Simulation summary

Within r2SCAN+rVV10, C6H14O5 (space group C2) (at 4.5 GPa) is found to have a conduction-band effective mass of 2.69 m0. Ge2Os2Y (space group I4/mmm) was studied in DFT-PBEsol, where its c33 equals 247.9 GPa, its c44 equals 67.16 GPa, its ν_H equals 0.325, its longitudinal wave velocity of the polycrystalline aggregate equals 4.622 km s⁻¹, its S-wave velocity of the polycrystalline material equals 2.354 km s⁻¹ and its elastic Debye temperature θ_D equals 302.9 K. Within DFT-PBEsol, SnAu (space group Pm-3m) is found to have a bulk modulus B_0 of 93 GPa. Within MS-PBEl, FeNi4Pt (space group Pmmm) (remark: doubtful: it includes the strain energy of another functional's geometry) is found to have a formation enthalpy of -0.10 eV per atom. Within vdW-DF-cx, Li2NaRh3S6 (space group R-3) (remark: doubtful) is found to have a conduction-band effective mass of 0.40 m0. Fe2RuNi2Cu (space group C2) (spins parallel) was studied in DFT-PBEsol, where its atomic volume equals 11.2 Å³ per atom. Within DFT-PBEsol, Fe2Pd7Pt3 (space group C2/m) ([010]–[100] shear strain: +3.6%) is found to have a magnetic moment per atom of 0.76 μB/atom. AuCo6In4Ni (space group P3m1) (same cell size and shape as AuAgCo6In4) was studied in DFT-r2SCAN, where its avg. NN distance r_NN equals 2.573 Å and its average of the 14 shortest interatomic distances from the Ni site equals 2.914 Å. Co2Sb2Zr (space group P-3m1) was studied in DFT-PBEsol, where its atomic volume equals 17.8 Å³ per atom. Experiment gives unstrained Nb2O7Sr2 (Cmc21) a volume of 13.58 Å³/atom (diffraction). Within DFT-PBEsol, Nb2O7Sr2 (space group Cmc2_1) ((001)-plane biaxial strain: -3%) (remark: doubtful: the cell isn't fully relaxed) is found to have an atomic volume of 13.3 Å³ per atom. CdLa3O (space group Pm-3m) was studied in DFT-r2SCAN, where its density of states within about 0.2 eV of the Fermi energy equals 0.667 states/eV per atom. Cu3Ni3V2 (space group Pmmm) (+1.2% strain applied along the [010] axis) was studied in PBEsol+DMFT, where its maximum long-time d-shell magnetic moment in the paramagnetic phase equals 2.069 μ_B and its max. instantaneous d moment equals 2.641 μ_B. Bi2InSe4 (space group Pbam) (same cell size and shape as InBi2S4) was studied in OFR2, where its theoretical electronic band gap equals 0.00 eV. Al2Au2SrZn2 (space group R-3m) was studied in DFT-HSE06, where its density of states within about 0.2 eV of the Fermi energy equals 0.351 states/eV per atom. Cr4AgZnO8 (space group F-43m) was studied in PBEsol+DMFT, where its maximum long-time d-shell magnetic moment in the paramagnetic phase equals 2.798 μ_B and its max. instantaneous d moment equals 2.978 μ_B. Within DFT-HSE06, Ba4SbO6 (space group R-3c) is found to have a minimum optical phonon frequency ω_min at the Γ point (imaginary modes negative) of -697.5 cm^-1. Within SCAN, Au4Ca2GaGe3 (space group P-4m2) (pressure: 8 GPa) (remark: doubtful: the average over energy may be far from the value at the Fermi level itself, and can even change the other way) is found to have a density of states within about 0.2 eV of the Fermi energy of 0.343 states/eV per atom. ordered Hf0.2Zr0.8N (space group I4/mmm) was studied in DFT-r2SCAN, where its density of states within about 0.2 eV of the Fermi energy equals 0.318 states/eV per atom. Within DFT-HSE06, MgIn2SiO6 (space group R-3) is found to have a conduction-band effective mass of 0.32 m0. Within DFT-PBEsol, AuCu6Pd2Pt3 (space group I4mm) ((100)-plane biaxial strain: +1.5%) is found to have a theoretical electronic band gap of 0.00 eV. C4H6Te2 (space group Fdd2) was studied in PBEsol+D3(BJ), where its m_h* (harmonic average over directions) equals 1.172 m0. In4MnPd5 (space group P4/mmm) was studied in DFT-r2SCAN (remark: not the ground state), where its density of states within about 0.2 eV of the Fermi energy equals 0.364 states/eV per atom, its near-E_F spin polarization equals -5.58 %, its G_VRH equals 33.44 GPa, its modulus of elasticity (Hill average) equals 92.60 GPa, its c11 equals 152.8 GPa and its c12 equals 123.1 GPa. ScGa2AlN4 (space group Pm) (+6.75% shear strain between [100] and [010]) was studied in PET-OMat-S (machine-learned potential), where its energy relative to the unstrained structure equals 13.65 meV per atom and its stress in shear equals 5.248 GPa. GePbSi3 (space group Imm2) was studied in PET-OMat-S (machine-learned potential), where its atomic volume equals 24.7 Å³ per atom.